Simulation summary

Mn2Ni2CuGa (space group #107) / DFT (r2SCAN) / formation energy -0.3 eV per atom
Mn3SiH (space group #99) / DFT (r2SCAN) / formation energy -0.2 eV per atom
MnFe6PtN2 (space group I4/mmm) / DFT (r2SCAN) / formation energy -0.2 eV per atom
MnNiAs (space group F-43m) / DFT-PBE / formation energy -0.2 eV per atom
europium iron arsenide (space group #139) / DFT (r2SCAN) / formation energy -0.6 eV per atom
ThP (space group Fm-3m) / DFT (r2SCAN) / formation energy -1.7 eV per atom [experiment: formation enthalpy = -83.2 kcal/mol (single crystal, 298 K)]
Co2MnSe3 (space group #119) / DFT (r2SCAN) / formation energy -0.5 eV per atom
Co2MnGe (space group Fm-3m) / DFT (r2SCAN) / formation energy -0.3 eV per atom [experiment: formation enthalpy = -0.3275 eV/atom (powder, 298 K, high-temperature direct synthesis calorimetry)]
BaLaFe2O5 (space group #123) / DFT (r2SCAN) / formation energy -2.5 eV per atom
FeZrF6 (space group #71) / r2SCAN+U / formation energy -3.5 eV per atom
calcite-type iron borate / r2SCAN+U / formation energy -2.2 eV per atom
BaSr2SiO5 (space group #140) / DFT (r2SCAN) / formation energy -3.2 eV per atom